Calculated properties

[r2SCAN] Be2Os3Ru2Ti3 [R-3m]: formation energy from the elements = -0.44 eV atom⁻¹
[r2SCAN] TiCrLi2O4 [Imma]: net spin moment = 0.25 μB/atom
[r2SCAN+U] Cu4CoO5 [C2/c]: maximum atomic magnetic moment μ_max = 2.49 μB, volume magnetization μ0M = 0.00 T, FM stabilisation energy against the most favourable competing order = -1.9 meV per magnetic atom
[r2SCAN] CrZrP [P-62m]: density ρ = 6.32 g cm⁻³, decomposition energy (negative if stable) = 73 meV per atom, atomization energy per atom = 5.15 eV atom⁻¹, density of states at the Fermi level = 0.41 per eV per atom
[r2SCAN] Al6CrTi [P4/mmm]: net spin moment = 0.29 μB/atom
[r2SCAN] Rb2HgS2 [I4/mmm]: formation energy from the elements = -1.01 eV atom⁻¹
[r2SCAN] Co3Fe3Si2 [P-4m2]: maximum atomic magnetic moment μ_max = 2.92 μB, volume magnetization μ0M = 1.48 T, Fermi-level spin polarization magnitude = 86 %, FM stabilisation energy against the most favourable competing order = 289 meV per magnetic atom; vs observed: Fe1.5Co1.5Si (alloy, Fm-3m): saturation moment per atom = 1.405 μB (1.8 K, SQUID magnetometry)
[r2SCAN] CuIr3Tm2 [Cm] (remark: 4f moments left out): net spin moment = 0.00 μB/atom
[r2SCAN+rVV10] Ba2Cu3O4Br2 [C2/m]: density ρ = 4.70 g cm⁻³, decomposition energy (negative if stable) = 41 meV per atom, atomization energy per atom = 4.49 eV atom⁻¹
[HSE06] Cs2AgRhCl6 [Fm-3m]: computed band gap Eg = 2.28 eV
[PBEsol+DMFT at 600 K with a fixed double counting, paramagnetic] MnTcBr6 [R-3], double counting: fixed, kelvin: 600: max. long-lived local moment mz (DMFT, PM phase) = 4.6 μB, largest single-axis instantaneous local moment from dynamical mean-field theory = 4.66 μB
[r2SCAN+U] Cr2KF6 [P21/c]: formation energy from the elements = -2.98 eV atom⁻¹